La2HgCuSb4 in P-4m2 was studied in GGA-PBE (remark: doubtful), where its DOS near E_F (about ±0.4 eV) equals 0.254 states/eV per atom.
A neutral C vacancy defect in CN2NbTi2 in P3m1 (24-atom supercell) was studied in GGA-PBE, where its DOS near E_F (about ±0.4 eV) equals 0.437 states/eV per atom.
Within GGA-PBE, C3NSc4 in Pm-3m is found to have a DOS near E_F (about ±0.4 eV) of 0.583 states/eV per atom.
MoReS4 in Cc was studied in rev-vdW-DF2, where its DOS near E_F (about ±0.4 eV) equals 0.488 states/eV per atom.
Within vdW-DF-C09, a neutral H vacancy defect in ClHPb in P63/mmc (24-atom supercell) is found to have a DOS near E_F (about ±0.4 eV) of 0.155 states/eV per atom.
ordered GaAs0.2Sb0.8 in R3m was studied in PBE+rVV10L (remark: doubtful), where its DOS near E_F (about ±0.4 eV) equals 0.044 states/eV per atom.
Within r²SCAN, C3NbTa2 in P-3m1 is found to have a DOS near E_F (about ±0.4 eV) of 0.307 states/eV per atom.
Within r²SCAN, a neutral Si-on-Ir antisite defect in IrNi3Si4 in Pm (32-atom supercell) is found to have a DOS near E_F (about ±0.4 eV) of 0.321 states/eV per atom.
Cr3Si (trichromium silicide) in Fm-3m was studied in SCAN (remark: doubtful), where its DOS near E_F (about ±0.4 eV) equals 0.444 states/eV per atom, its near-E_F spin polarization equals -89.63 % and its max. atomic spin moment m_s equals 1.776 μ_B.
Within r²SCAN, MoN4Nb2Ti in P-3m1 is found to have a DOS near E_F (about ±0.4 eV) of 0.362 states/eV per atom.
CoInNiZr2 in Cmmm was studied in LDA, where its DOS near E_F (about ±0.4 eV) equals 0.707 states/eV per atom.
Within AM05, Ga substituting for Al (next to 9 Al and 3 Mo) in MoAl5 in R-3c (3.33% Ga) is found to have a DOS near E_F (about ±0.4 eV) of 0.246 states/eV per atom.
Ba2CuO2Se in P4/mmm was studied in WC (remark: doubtful), where its DOS near E_F (about ±0.4 eV) equals 0.254 states/eV per atom.
Within GGA-PBE, Mo replacing W in W2B (tungsten hemiboride) in I4/mcm (-2% biaxial strain in the (001) plane, 1/16 doping) is found to have a DOS near E_F (about ±0.4 eV) of 0.552 states/eV per atom.
In the lab, Fe3N (P6322) shows an ordered moment of 2.2 μB (powder, for Fe, 4.2 K, time-of-flight neutron diffraction). Within GGA-PBE, Fe3N (triiron nitride) in P6322 is found to have a DOS near E_F (about ±0.4 eV) of 0.862 states/eV per atom, a near-E_F spin polarization of -43.56 % and a max. atomic spin moment m_s of 2.081 μ_B.
Within LDA, Br replacing S (next to 3 Ta) in MoS4Ta in P-6m2 (1 in every 16 substituted) is found to have a DOS near E_F (about ±0.4 eV) of 0.247 states/eV per atom.
Ge replacing C (site 1 of 4) in C6Ta5Ti in Cmmm (16.7% Ge-doped) was studied in r²SCAN, where its DOS near E_F (about ±0.4 eV) equals 0.297 states/eV per atom.
Sn replacing Ta in HfSiTa in Fmmm (1 in every 12 substituted) was studied in revPBE, where its DOS near E_F (about ±0.4 eV) equals 0.520 states/eV per atom.
A two-dimensional (2D) nanosheet of GeS9Si2Zn3 was studied in LDA, where its DOS near E_F (about ±0.4 eV) equals 0.201 states/eV per atom.
Within r²SCAN, a neutral Sn vacancy defect (site 2 of 4) in SnC (tin monocarbide) in R3m (32-atom supercell) is found to have a DOS near E_F (about ±0.4 eV) of 0.104 states/eV per atom.
Within rSCAN, ordered NbAs0.25P0.75 in C2 is found to have a DOS near E_F (about ±0.4 eV) of 0.235 states/eV per atom.
Al2CoRh in P4/mmm was studied in rSCAN, where its DOS near E_F (about ±0.4 eV) equals 0.276 states/eV per atom, its near-E_F spin polarization equals 37.63 % and its max. atomic spin moment m_s equals 0.618 μ_B.
Within LDA, HfN2OTi2 in I4mm is found to have a DOS near E_F (about ±0.4 eV) of 0.447 states/eV per atom.
Within LDA, S2Se2SnTa in P3m1 is found to have a DOS near E_F (about ±0.4 eV) of 0.318 states/eV per atom.
A neutral Y vacancy defect (site 2 of 2) in LaP4Y3 in I4/mmm (32-atom supercell) was studied in GGA-PBE, where its DOS near E_F (about ±0.4 eV) equals 0.340 states/eV per atom.
Within optB88-vdW, Ga replacing Sn in S2SnTe2Ti in P3m1 (1 in every 4 substituted) (remark: doubtful) is found to have a DOS near E_F (about ±0.4 eV) of 0.380 states/eV per atom.
Within GGA-PBEsol, O replacing N in rock-salt titanium(III) nitride in Fm-3m (12.5% O-doped) is found to have a DOS near E_F (about ±0.4 eV) of 0.390 states/eV per atom.
Sb replacing Ge in ordered Si0.5Ge0.125Sn0.375 in Cm (1 in every 4 substituted) was studied in LDA, where its DOS near E_F (about ±0.4 eV) equals 0.135 states/eV per atom.
Mo replacing Re in ReW6 in P-1 (1 in every 4 substituted) was studied in AM05, where its DOS near E_F (about ±0.4 eV) equals 0.591 states/eV per atom.
Within GGA-PBE, Hf2CN in C2/m is found to have a DOS near E_F (about ±0.4 eV) of 0.226 states/eV per atom.
Sn replacing As in AsBInP in P3m1 (1 in every 9 substituted) was studied in GGA-PBEsol, where its DOS near E_F (about ±0.4 eV) equals 0.110 states/eV per atom.
Cl replacing S in a sheet of TaS2 (tantalum disulphide) (1 in every 24 substituted) was studied in GGA-PBEsol, where its DOS near E_F (about ±0.4 eV) equals 0.368 states/eV per atom.